Computed values

DFT (r2SCAN) predicts that La₂AgInSb₄ (lanthanum silver indium antimonide) (P4̄m2, #115) (at 3 GPa) has a DOS within ~0.2 eV of EF of 0.410 states/eV per atom. optB88-vdW gives ZnSn₃O₄ (zinc tin oxide) (P4mm, #99) a harmonic average of the effective mass of holes over crystal directions of 0.940 mₑ. DFT (PBEsol) gives magnesium tin nitride (P3m1, #156) a D_calc of 5.056 g cm⁻³, a mean NN distance of 2.046 Å, an a-axis length of 3.420 Å, a unit-cell parameter c of 5.545 Å and a first-shell ⟨d⟩ at the Sn site of 1.993 Å. PET-OMat-S+D3(BJ) (machine-learned potential) gives Li₄SiCS₆ (C2, #5) an average volume per atom of 18 Å^3/atom. DFT (PBEsol) predicts that molybdenum mononitride (P6̄2m, #189) has a D_calc of 8.610 g cm⁻³, a mean NN distance of 2.022 Å, an a-axis length of 5.101 Å, a unit-cell parameter c of 2.823 Å and a first-shell ⟨d⟩ at the Mo site of 2.091 Å. As measured, MoN (hexagonal) has a density of 9.2 g/cm³ (298 K). DFT (PBEsol) gives In3Ga2AlSb6 (P3m1) an average volume per atom of 32 Å^3/atom. DFT (LDA) predicts that ilmenite-type MnGeO3 (R-3) (-1.2% uniaxial strain along [0001]) has a highest spin moment of any atom of 4.332 μB. As measured, unstrained MnGeO3 (R-3) has an ordered moment of 4.6 μB (for Mn, 4.2 K, time-of-flight neutron powder diffraction). spline MEAM (force field) gives open-framework elemental silicon (Si24) (-3% biaxial strain in the (100) plane) an average volume per atom of 20 Å^3/atom. In the lab, unstrained Si (Fd-3m) shows a volume of 20.02 Å³/atom (diffraction). DFT (PBEsol) gives RuCo2NiSi8 (P2/m) (remark: doubtful: it includes the strain energy of another functional's geometry) a formation energy per atom of -0.5 eV atom⁻¹. PET-OMat-S (machine-learned potential) gives NiPdSi₂ (nickel palladium silicide) (P2₁, #4) an average volume per atom of 13 Å^3/atom. mBJ predicts that ScZnInO₄ (scandium zinc indium oxide) (R3m, #160) has a harmonic average of the effective mass of holes over crystal directions of 2.090 mₑ. DFT (LDA) gives LiNb2O5 (Cmcm) a formation energy per atom of -2.9 eV atom⁻¹. DFT (PBEsol) gives NiBi2SnO6 (Cm) (remark: not the ground state) a DOS within ~0.2 eV of EF of 0.059 states/eV per atom, a spin polarisation in the vicinity of the Fermi level of -9.76 % and a highest spin moment of any atom of 1.525 μB. DFT (PBE) gives monoclinic hafnium dioxide a harmonic average of the effective mass of holes over crystal directions of 2.481 mₑ. DFT (PBE) gives W₆Co₄Ni₂C (tungsten cobalt nickel carbide) (Fd3̄m, #227) an a-axis length of 10.89 Å. PET-MAD-S 1.6 (machine-learned potential) gives InGaAl₄N₆ (indium gallium aluminum nitride) (Cm, #8) a formation energy per atom of -1.2 eV atom⁻¹. DFT (PBEsol) gives TiSi₂O₆ (C2, #5) an a-axis length of 9.401 Å, a lattice parameter b of 4.967 Å, a unit-cell parameter c of 5.689 Å, a D_calc of 2.501 g cm⁻³, a mean NN distance of 1.647 Å and a conventional-cell β of 91.36 degrees. DFT (PBE) predicts that Al2YLuO6 (Pm) has a calculated VBM–CBM gap of 3.8 eV. DFT (r2SCAN) gives ordered W₀.₂₅Mo₀.₇₅ (Cmmm, #65) (-4.5% uniaxial strain along [010]) an average volume per atom of 16 Å^3/atom. SevenNet-l3i5 (machine-learned potential) predicts that CoPtSi2 (Pmn21) (remark: without LO-TO splitting) has a highest optical phonon frequency at Γ of 395 cm-1. PBE+D3 predicts that InAl₂GaO₆ (indium aluminum gallium oxide) (R3, #146) (+2% biaxial strain in the (0001) plane) has an average electron effective mass of 0.28 mₑ. MACE-MPA-0 (machine-learned potential) predicts that Au₂Sb (gold antimonide) (P4/nmm, #129) has an average volume per atom of 21 Å^3/atom. SCAN predicts that intermetallic TiCoAl₂ (P4/mmm, #123) (remark: doubtful: it includes the strain energy of another functional's geometry) has a formation energy per atom of -0.5 eV atom⁻¹. PBE+D3(BJ) gives magnesium dibromide (R3̄m, #166) an elastic stiffness coefficient c33 of 22.25 GPa, an elastic stiffness coefficient c44 of 4.91 GPa and a VRH Poisson's ratio of 0.261. vdW-DF-cx predicts that ZnSiN2 (P3m1) (-0.75% biaxial strain in the (0001) plane) has a frequency of the lowest Γ-point optical mode (negative values denote imaginary frequencies) of 161.1 cm-1. DFT (PBEsol) gives Zn₄SSeTe₂ (Pm, #6) a calculated VBM–CBM gap of 0.3 eV. DFT (PBEsol) gives TiSO₅ (Pnma, #62) (-2% uniaxial strain along [010]) a calculated direct band gap of 2.152 eV. GFN1-xTB (tight binding) predicts that ordered WS₀.₂₅Se₁.₇₅ (P3m1, #156) (-1% biaxial strain in the (0001) plane) has an E(ε) − E(0) of 2.390 meV per atom and an average in-plane stress (σxx + σyy)/2 (tensile > 0) of -2.121 GPa. PBE+U gives LiMnVO₄ (lithium manganese vanadium oxide) (Cmcm, #63) a net magnetization of 0.0 μB per atom. PET-OMAD-S (machine-learned potential) predicts that a sheet of MgCdCl4 has a frequency of the lowest Γ-point optical mode (negative values denote imaginary frequencies) of 67.94 cm-1. HSE06@PBE predicts that a sheet of GaS has an electron affinity χ of 3.5 eV. CHGNet 0.3.0 (machine-learned potential) predicts that indium monophosphide (remark: without LO-TO splitting) has a highest optical phonon frequency at Γ of 192 cm-1. When InP (F-43m) is measured, the highest zone-centre phonon is 306.9 cm⁻¹ (zinc blende (B3), confocal micro-Raman).